Ga12SbAs2P9 (P31m) by r2SCAN+rVV10 -> formation energy -0.44 eV per atom
NaCl-type cadmium(II) telluride by r2SCAN+rVV10 -> formation energy -0.40 eV per atom [measured: CdTe (zincblende, F-43m): formation enthalpy = -22.1 kcal/mol]
Ti₃GeO₈ (P-4m2, no. 115), (100) facet by DFT (r2SCAN) -> surface energy 0.94 J/m²
chalcopyrite InAlAs₂ (I-42d, no. 122) by the study of doping limits (r2SCAN, against HSE06's band edges) -> p-type doping limit above the valence-band top -0.34 eV, n-type doping limit below the conduction-band bottom -0.53 eV
LiSrLaTeO₆ (Pc, no. 7) by DFT (r2SCAN) -> shear modulus 55 GPa, Young's modulus 136 GPa
BaCaYCuTeSe₃ (Cmc2₁, no. 36), neutral V_{Te} by r2SCAN+rVV10 -> change of the net moment by a vacancy 0.49 μB
CsBiO₃ (P6₃/mmc, no. 194) by r2SCAN+rVV10 -> density 6.13 g/cm³, energy above competing phases 118 meV/atom, cohesive energy 3.53 eV/atom
BiIn₃Te₄ (Pm-3m, no. 221), Hᵢ by r2SCAN+rVV10 (remark: in a cell of 8 atoms) -> binding energy of one added H atom -0.74 eV, volume that one added H atom takes up 17.0 Å³
B3AsP2 (Cmc21) by hybrid DFT (HSE06) -> theoretical band gap 1.78 eV
RbK₂TmV₂O₈ (P-3m1, no. 164) by hybrid DFT (HSE06) (remark: 4f levels left out) -> theoretical least direct gap 5.10 eV, theoretical band gap with spin-orbit coupling 4.96 eV
HfTa₃Ir₄Ge₄H (Cm, no. 8), nonmagnetic calculation by DFT (r2SCAN) -> volume 16.9 Å³ per atom
TiPdPt₂ (P4/mmm, no. 123) by DFT (r2SCAN) -> bulk modulus 239 GPa
MgAl₂GeN₄ (Pc, no. 7) by G0W0 with spin-orbit coupling -> theoretical band gap 5.20 eV
tricalcium tungstate (R3, no. 146) by r2SCAN+U -> volume 13.3 Å³ per atom [measured: Ca3WO6 (P21/c): volume = 12.91 Å³/atom (diffraction)]
Cs₃Nb₉Sb₇ (P-6m2, no. 187) by r2SCAN+rVV10 -> net magnetic moment 0.00 μB per atom
iron(II) carbonate (C2/c, no. 15) by r2SCAN+U -> density 3.93 g/cm³, energy above competing phases -100 meV/atom [measured: FeCO3 (phase not stated): density = 3.9 g/cm³ (298 K, hexagonal crystals)]
Pd₃B (Cmcm, no. 63) by DFT (r2SCAN) -> density 10.16 g/cm³, energy above competing phases 100 meV/atom, cohesive energy 4.78 eV/atom, states at Fermi level 0.34 per eV per atom [measured: Pd3B (Pnma): density = 10.925 g/cm³ (X-ray)]
Rb₂In₃Re₅O₂₀ (C2, no. 5) by DFT (r2SCAN) -> bulk modulus 20 GPa
Sr₇Ag₂₄BeF₄₈ (P1, no. 1) by DFT (r2SCAN) -> formation energy -2.06 eV per atom
Ca₅Cd₂O₇ (R-3m, no. 166) by hybrid DFT (HSE06) -> theoretical band gap 4.08 eV
Ru₂FeSn (Fm-3m, no. 225) by DFT (r2SCAN) -> largest atomic moment 3.35 μB, magnetisation 0.86 T, size of the spin polarisation at Fermi level 8 % [measured: ordered moment = 3.16 μB (for Fe, at 15 K, by neutron diffraction, on a powder), saturation moment per atom = 0.825 μB (Heusler, 77 K, in a field of 7 kOe)]
WPd (Pmma) by DFT-PBEsol -> volume 14.8 Å³ per atom
BaAl₂C₂ (P2₁/m, no. 11), (10-2) facet by DFT (r2SCAN) -> surface energy 1.07 J/m²
UNbB2 (Cmcm) by DFT (r2SCAN) -> density 10.46 g/cm³, energy above competing phases 297 meV/atom, cohesive energy 6.45 eV/atom, states at Fermi level 0.64 per eV per atom
RhPd3In3Ga (P4/nmm), (114) surface by DFT (r2SCAN) -> work function 4.62 eV
CsTh₅Rh₁₆Ge₁₀As₄ (P4/mmm, no. 123) by DFT (r2SCAN) -> formation energy -0.81 eV per atom
LaPt₃Ga₄ (P4/mmm, no. 123) by DFT (r2SCAN) -> volume 18.9 Å³ per atom
Zr₅Pd₅Cu₂Au₈ (P2/c, no. 13) by DFT (r2SCAN) -> density 13.12 g/cm³, energy above competing phases 32 meV/atom, cohesive energy 4.81 eV/atom
Pb₂TeO₅ (C2/c, no. 15) by r2SCAN+rVV10 -> net magnetic moment 0.00 μB per atom
Li2CO3·H2O (P21/c) by r2SCAN+rVV10 -> net magnetic moment 0.00 μB per atom
MoOsB₄ (Pmma, no. 51) by DFT (r2SCAN) -> net magnetic moment 0.00 μB per atom
MgZnTe₂ (I-42d, no. 122) by DFT (r2SCAN) -> volume 31.1 Å³ per atom